| crystal | space group | case | experimental value | method | volume [Å³ per atom] |
|---|---|---|---|---|---|
| Au2Al3 intermetallic | P-3m1 | - | - | EAM (force field) | 19 |
| AgInSiSe4 | I-4 | - | - | r2SCAN meta-GGA | 26 |
| ordered SrBr1.75Cl0.25 | P-43m | - | - | r2SCAN meta-GGA | 33 |
| hcp Hf | P6_3/mmc | biaxially strained by -1% in the (10-10) plane | unstrained Hf (P63/mmc): volume = 22.35 Å³/atom (diffraction) | optB88-vdW | 22 |
| Rb2KInBr4 (rubidium potassium indium bromide) | P2/m | uniaxial strain ∥ [001]: -1% | - | r2SCAN meta-GGA | 39 |
| WPd2 intermetallic | Immm | - | - | DFT (PBEsol) | 15 |
| In4AlGaP2As4 | Cm | - | - | SevenNet-l3i5+D3(BJ) (machine-learned potential) | 26 |
| Ta3Ir5 intermetallic | Amm2 | under 12 GPa pressure | - | r2SCAN meta-GGA | 15 |